Simulation summary

Within DSH, MgZnGeSe₄ (space group I4̄) (on the lattice of ZnCdGeSe4) is found to have a theoretical E_gap of 3.41 eV.
WRh₃ (space group Pm3̄m) was studied in vdW-DF3-opt2, where its theoretical E_gap equals 0.00 eV.
Within GGA-PBEsol, Sc₂Ru₃Sn (space group Cmmm) is found to have a theoretical E_gap of 0.00 eV.
NaSc₂NbO₆ (space group R3) was studied in evGW0@PBEsol, where its theoretical E_gap equals 6.07 eV.
Bi₂Sb₄O₈Se (space group P1̄) (on the lattice of Bi2Sb4O8S) was studied in GGA-PBEsol, where its theoretical E_gap equals 1.40 eV.
W₃TiSi₈ (space group P4/mmm) was studied in HSE, where its theoretical E_gap equals 0.00 eV.
HgPSeS₂ (space group C2/m) (on the lattice of ZnPSeS2) was studied in DD-PBE0, where its theoretical E_gap equals 1.63 eV.
Within EV93, P₄Se₃ (space group R3̄m) is found to have a theoretical E_gap of 0.00 eV.
MgZnS₂ (space group R3m) (on the lattice of MgZnSe2) was studied in HSE, where its theoretical E_gap equals 2.98 eV.
In the lab, WTe2 (1T' monolayer, Pmn21) shows a band gap of 0.06 eV (monolayer, film, doped, ARPES). Within r2SCAN+rVV10, WTe2 (space group R3m) (+1.5% biaxial strain in the (0001) plane) is found to have a theoretical E_gap of 0.78 eV.
Ti₈Al₂BiSb (space group P1̄) was studied in HISS, where its theoretical E_gap equals 0.00 eV.
Ga₄P₂AsSb (space group P3m1) (-2% uniaxial strain along [1-100]) was studied in PBEsol+D3, where its theoretical E_gap equals 0.00 eV.